Computed values

We ran r2SCAN on Ge substituting for Ta in β-Li3TaO4 in C2/c (1 in 4) and found that its substitution energy is 7.10 eV.

We ran r2SCAN on hexagonal Ta4InC2P in #187 and found that its lattice constant a is 3.235 Å and its lattice constant c is 12.88 Å.

When the point defect P_Ge (site 4 of 5) in monoclinic SnGe9 in #8 (1 of 27 replaced) is calculated with r2SCAN, the substitution energy is 0.68 eV.

When the neutral point defect Va_F (site 1 of 3) in monoclinic VB2F8 in #12 (calculated in a cell of 33 atoms) is calculated with r²SCAN+rVV10, the net spin moment of the cell is 10 μB and the largest spin moment on one atom is 2.578 μB.

We ran r2SCAN on a (10-10) slab of trigonal BaMnP2S8 in #147 (film thickness 10.0 Å) and found that its electron affinity is 5.31 eV.

Measurements on undoped PbS (Fm-3m) find a band gap of 0.41 eV (powder, diffuse reflectance). When the point defect Sn_Pb (6-fold site) in monoclinic PbS in #11 (1 of 16 replaced) is calculated with r²SCAN+rVV10, the calculated widest gap near the Fermi level is 0.888 eV and the calculated gap between filled and empty levels is 0.888 eV.

We ran PBEsol on a neutral Zr-on-Fe antisite in Zr2Fe3Rh in P63/mmc (36-atom cell) (remark: doubtful) and found that its density of states within about 0.4 eV of the Fermi level is 1.001 states/eV per atom, its spin polarisation near the Fermi level is -2.92 %, its net spin moment of the cell is 1.332 μB and its largest spin moment on one atom is 1.566 μB.

When orthorhombic Nb3N in #62 is calculated with PBEsol, the volume is 14.8 Å³/atom.

We ran HSE06 on the neutral point defect Ag_Cu (next to 6 Ag and 5 Cu) in triclinic Ag3Cu4 in #1 (35-atom simulation cell, Cu-rich chemical potentials) (remark: doubtful: it includes the strain energy of another functional's geometry) and found that its defect formation energy is 0.08 eV.

We ran HSEsol+SOC on a film, in (100) orientation, of CaAu2GaAl (film thickness ~8 Å) and found that its density of states within about 0.2 eV of the Fermi level is 0.463 states/eV per atom.

When the neutral point defect V_N in monoclinic MnN2Cl2 in #12 (calculated in a cell of 35 atoms) is calculated with LDA (remark: not the ground state), the net spin moment of the cell is 38 μB and the largest spin moment on one atom is 4.519 μB.

When the point defect As_P in trigonal PNO in #145 (1 of 18 replaced) is calculated with r²SCAN+D3(BJ)-ATM (remark: doubtful: it includes the strain energy of another functional's geometry), the substitution energy is 3.40 eV.

We ran PBEsol on tetragonal PtNi2Cu5 in #139 and found that its density of states within about 0.2 eV of the Fermi level is 0.771 states/eV per atom, its shear modulus (Hill average) is 67.52 GPa, its Young's modulus (Hill average) is 182.0 GPa, its elastic constant C11 is 253.5 GPa, its elastic constant C12 is 163.6 GPa and its elastic constant C13 is 178.9 GPa.

When the (001) surface of MgZrSb in I4/mmm (14.7 Å film) is calculated with r²SCAN+SOC, the density of states within about 0.2 eV of the Fermi level is 0.502 states/eV per atom.

We ran RS-DDH on rhombohedral MoBiF6 in #148 and found that its calculated widest gap near the Fermi level is 4.724 eV, its calculated gap between filled and empty levels is 4.724 eV and its largest spin moment on one atom is 2.022 μB.

When a (10-11) slab of rhombohedral Ca4Pd2Au in #166 (film thickness 12.7 Å) is calculated with r²SCAN+SOC, the surface energy is 0.78 J/m2.

We ran HSE06 on Bi substituting for Ti (site 2 of 5) in Ti5V3Al2N6 in P3m1 (5% Bi) and found that its density of states within about 0.4 eV of the Fermi level is 0.336 states/eV per atom.

We ran MACE-MPA-0 (machine-learned potential) on orthorhombic Zr2Co2Sn in #65 and found that its energy of formation is -0.42 eV/atom.

When a (110) slab of tetragonal Sc5Pd4Zn in #123 (film thickness 4.6 Å) is calculated with PBEsol, the work function is 3.53 eV.

We ran r²SCAN+D3(BJ)-ATM on the neutral point defect V_Rh in tetragonal SrRhGa3 in #107 (calculated in a cell of 25 atoms) and found that its density of states within about 0.4 eV of the Fermi level is 0.478 states/eV per atom.

In experiments on GaS (β), the band gap is 2.5 eV (indirect). When orthorhombic GaS in #58 is calculated with HSE06, the calculated widest gap near the Fermi level is 2.646 eV and the calculated gap between filled and empty levels is 2.646 eV.

We ran LDA on cubic Mn3CrPt12 in #229 and found that its net moment is 0.91 μB/atom.

When monoclinic ZrTi3V2C6 in #12 is calculated with MACE-MPA-0 (machine-learned potential), the lowest optical phonon at the zone centre (negative if imaginary) is 160.8 cm⁻¹.

We ran HSE06 on a (110) slab of orthorhombic Ba4P2O in #64 (film thickness 16.2 Å) and found that its surface energy is 0.54 J/m2.